Calculated properties

formula & symmetry & case & observed & functional & remark & result \\
\hline
WMo2ReS8 & P3m1 & - & - & revTPSS & doubtful: it includes the strain energy of another functional's geometry & formation energy per atom -0.7 eV atom⁻¹ \\
MgTiO3 & P4mm, no. 99 & under an applied pressure of 5 GPa & MgTiO3 (geikielite, R-3) at ambient pressure: band gap = 3.7 eV & HSE06 & - & calculated minimum vertical band gap 4.957 eV \\
TiSi2O6 & C222, no. 21 & under an applied pressure of 2 GPa & - & PBEsol & - & calculated minimum vertical band gap 4.404 eV \\
YFe3GaBi & P-6m2, no. 187 & +3% strain along [1-100], no Poisson relaxation & - & PBEsol & - & average distance from each atom to its closest neighbor 2.601 Å; shortest Y–neighbor distance in the first coordination shell 3.130 Å; maximum distance from Y to its first-shell neighbors 3.485 Å \\
tetragonal MoSi2 & - & (110) biaxial strain, ε = -1% & unstrained MoSi2 (C11b, I4/mmm): a = 3.19, c = 7.83 Å; unstrained MoSi2 (I4/mmm): density = 6.31 g/cm³ (given as specific gravity) & PBE & - & unit-cell parameter a 3.205 Å; lattice parameter c 7.792 Å; density 6.313 g/cm³; average distance from each atom to its closest neighbor 2.581 Å; shortest Si–neighbor distance in the first coordination shell 2.575 Å; maximum distance from Si to its first-shell neighbors 2.636 Å \\
HfZrSe3Te & P3m1, no. 156 & (0001) biaxial strain, ε = -0.5% & - & r²SCAN+rVV10 & - & density of states within about 0.2 eV of the Fermi energy 0.147 states/eV per atom \\
Pb5Ge2Si5 & P3m1 & at 6 GPa & - & LDA & - & average volume per atom 24 Å3/atom \\
Sn3Pb3Si2 & P3m1 & - & - & LDA & - & formation energy per atom 0.2 eV atom⁻¹ \\
Cd4Zn2Se3Te3 & Cm & - & - & PBE & - & electron effective mass m* 0.06 m_0 \\
alpha-CsPbI3 & Pm-3m, no. 221 & - & - & PBE & - & modulus of rigidity (Hill average) 6.60 GPa; Young's modulus (Voigt–Reuss–Hill average) 17.25 GPa; C11 35.12 GPa; C12 4.72 GPa; C44 3.48 GPa \\
VFeSb & F-43m, no. 216 & - & - & PBE & - & minimum optical phonon frequency ω_min at the Γ point (imaginary modes negative) 210.8 1/cm \\
WMoS3Se & P3m1, no. 156 & (0001) biaxial strain, ε = +1.6% & - & GFN1-xTB (tight binding) & doubtful: it relaxed to a cell whose proportions differ from the given one's by over 8% & E(ε) − E(0) 5.594 meV/atom; average of the two in-plane principal stresses (tension taken as positive) 3.080 GPa \\
BiAlO3 & R3m, no. 160 & (0001) biaxial strain, ε = -1.5% & - & r²SCAN & - & hole effective mass m_h* harmonically averaged over directions 1.392 m_0; E(ε) − E(0) 6.849 meV/atom; average of the two in-plane principal stresses (tension taken as positive) -6.310 GPa \\
cubic PbHfO3 & Pm-3m & - & PbHfO3 (perovskite, Pbam): band gap = 3.4 eV (optical measurement) & HSE06 & - & calculated band-gap energy 3.5 eV \\
GaAl5As6 & Pmm2, no. 25 & (001) biaxial strain, ε = +1.5% & - & GFN1-xTB (tight binding) & - & average volume per atom 22 Å3/atom \\
ordered Hf0.5Zr0.5Cl4 & P2, no. 3 & - & - & optB88-vdW & doubtful & hole effective mass m_h* harmonically averaged over directions 1.797 m_0 \\